DFT results

According to PBE, ZnSnO3 (R3c) (+1% biaxial strain in the (0001) plane) has an electron band mass of 0.17 m_e.

At the r²SCAN level, Sc3AlN4 (C2/m, No. 12) (at 6 gigapascals) shows a calculated direct gap Eg,dir of 1.703 eV.

At the PBE+D3(BJ) level, cubic BAs shows a calculated VBM–CBM gap of 1.18 eV. When it is measured, the band gap is 1.81 eV (cubic).

At the rev-vdW-DF2 level, GeBeSeTe (P-6m2, No. 187) shows an enthalpy of formation of -0.14 eV atom⁻¹.

According to PBE+D3, CuBiSe2 (Pmmn, No. 59) (ε_biax = +1.6% in the (010) plane) has a density of states N(E) averaged over approximately EF ± 0.2 eV of 0.254 states/eV per atom.

At the PBE level, LiCl (P63mc, No. 186) (uniaxially strained by +1.6% along [0001], zero transverse strain) shows a lowest zone-center optical phonon frequency (negative if imaginary) of 71.94 cm-1 and a mean clamped-ion dielectric constant of 2.442. In experiments on unstrained LiCl (Fm-3m), the electronic permittivity is 2.79.

At the SevenNet-l3i5+D3(BJ) (machine-learned potential) level, HfPbSi2N4O2 (P1) shows a lowest zone-center optical phonon frequency (negative if imaginary) of 89.59 cm-1.

At the SevenNet-0+D3(BJ) (machine-learned potential) level, Rh2O3 (R-3c, No. 167) (+1.6% (0001) biaxial strain, out-of-plane dimension fixed) shows a lowest zone-center optical phonon frequency (negative if imaginary) of 120.4 cm-1.

According to HSE06, alpha-SnTe (remark: doubtful: the step to a band edge, which was taken from another method's bands, may not hold here) has a calculated VBM–CBM gap of 0.00 eV. Measurements on SnTe (rock salt) find a band gap of 0.18 eV (300 K, direct).

According to PBEsol, Sr2HfTiO6 (P4/mmm, No. 123) (at 10 gigapascals) (remark: doubtful) has a direction-averaged hole mass mh (harmonic mean) of 1.174 m_e.

At the r²SCAN level, Ru (+2.25% (10-10) biaxial strain, out-of-plane dimension fixed) shows an average nearest-neighbor distance of 2.686 Å, a shortest Ru–neighbor distance in the first coordination shell of 2.686 Å and a longest Ru–neighbour distance in the first coordination sphere of 2.770 Å.

According to HSE06, TaNbV2O10 (Pm, No. 6) (ε_biax = -2.4% in the (100) plane) has a calculated direct gap Eg,dir of 3.694 eV.

At the PBEsol level, ScAlN2 (P4/mmm, No. 123) (ε_biax = +0.8% in the (110) plane) shows an electron band mass of 0.20 m_e.

According to PBE, AuPAsCl (R3m, No. 160) has a cell volume per atom of 26.0 Å^3/atom.

According to Stillinger-Weber (force field), ZnS (P3m1, No. 156) (ε_biax = -1.2% in the (0001) plane) has a cell volume per atom of 19.6 Å^3/atom. Measurements on unstrained ZnS (8-layer polytype, P63mc) find a volume of 19.71 Å³/atom (diffraction).

According to revTPSS, Al3AsSb2 (P3m1, No. 156) (-3% (10-10) biaxial strain, out-of-plane dimension fixed) has a calculated VBM–CBM gap of 0.60 eV.

According to PW91, Ca2In (Pnma) has a density of states N(E) averaged over approximately EF ± 0.4 eV of 0.784 states/eV per atom.

At the HSE06 level, HfPtSe4 (P2/m, No. 10) shows a calculated VBM–CBM gap of 0.54 eV.

According to PET-OMat-S (machine-learned potential), half-Heusler HfNiSi (-2.25% (001) biaxial strain, out-of-plane dimension fixed) (remark: without LO-TO splitting) has a maximum zone-center phonon frequency (no LO-TO splitting) of 340 cm-1.

At the r²SCAN level, SrFe2Al2O7 (C2/c, No. 15) shows a max. atomic spin moment ms of 3.990 Bohr magnetons.

At the PBE level, HfO2 (P42/nmc) shows a calculated VBM–CBM gap of 4.59 eV. In the lab, HfO2 (phase not stated) shows a band gap of 6.0 eV.

According to PBEsol, Fe3In2 (R-3m, No. 166) (ε_biax = +0.5% in the (0001) plane) has a cell volume per atom of 15.4 Å^3/atom.

At the PBE level, B8 BaO shows a calculated VBM–CBM gap of 2.51 eV. Experimentally, BaO (Fm-3m) has a band gap of 3.9 eV.

At the LAK level, CaMg2PBi (P3m1, No. 156) (+3.6% (11-20) biaxial strain, out-of-plane dimension fixed) shows a calculated VBM–CBM gap of 0.67 eV.